Calculated properties

Task: estimate the rev-vdW-DF2 result for SnPt2Se6 (C2/m) (-1% uniaxial strain along [010]).
Answer: average volume per atom 23.4 Å3/atom

Q: What does r2SCAN meta-GGA give for InB3N4 (Amm2) (biaxial ε∥ = +1.5%, (010) plane)?
A: The average volume per atom is 10.0 Å3/atom.

Task: estimate the GGA-PBEsol result for Pb4N2HBr (R-3m).
Answer: average volume per atom 19.9 Å3/atom

Task: estimate the PET-OMAD-S+D3(BJ) (machine-learned potential) result for Sn3P4 (P-43m) (biaxial ε∥ = +1.6%, (111) plane).
Answer: average volume per atom 23.8 Å3/atom

Q: What does SevenNet-l3i5 (machine-learned potential) give for MoRu3Si2 (P4/mmm)?
A: The average volume per atom is 13.5 Å3/atom.

Task: estimate the r2SCAN+D3(BJ) result for In4TeSeS2 (P1) (Cm order with 30% unlike pairs).
Answer: average volume per atom 29.6 Å3/atom

Task: estimate the PET-OMAD-S (machine-learned potential) result for TiNiCu2 (P21/m) (biaxial ε∥ = -0.5%, (001) plane).
Answer: average volume per atom 12.1 Å3/atom

Task: estimate the GGA-PBEsol result for MnAl2 (P4/mmm) (magnetic ordering: 120° spiral).
Answer: average volume per atom 15.4 Å3/atom

When C12H4Br4O2 (P21/c) is measured, the volume is 14.55 Å³/atom (100 K, diffraction).
Q: What does r2SCAN+D3(BJ) give for C12H4Br4O2 (P21/c)?
A: The average volume per atom is 14.4 Å3/atom.

Q: What does r2SCAN+D3(BJ) give for TiBr2Cl (Amm2) (biaxial ε∥ = -1%, (100) plane)?
A: The average volume per atom is 26.2 Å3/atom.

Experimentally, C6N6S3 (Pbca) at ambient pressure has a volume of 18.88 Å³/atom (diffraction).
Task: estimate the HSE06+D3 result for C6N6S3 (P21) (2 GPa).
Answer: average volume per atom 14.5 Å3/atom

Q: What does HSEsol give for Au5Cu3 (P4/mmm)?
A: The average volume per atom is 14.9 Å3/atom.

Q: What does GGA-PBEsol give for Y4SeO2 (R-3m) (biaxial ε∥ = +1%, (11-20) plane)?
A: The average volume per atom is 19.2 Å3/atom.

Task: estimate the vdW-DF3-opt2 result for N (Pa-3).
Answer: average volume per atom 20.2 Å3/atom

Q: What does r2SCAN meta-GGA give for Pd2AlSn (P21/c) (uniaxially strained by -2.4% along [001])?
A: The average volume per atom is 17.3 Å3/atom.

Q: What does PET-OMAD-S (machine-learned potential) give for MgCd2ZnTe4 (R3m) (biaxial ε∥ = -2.25%, (0001) plane)?
A: The average volume per atom is 31.5 Å3/atom.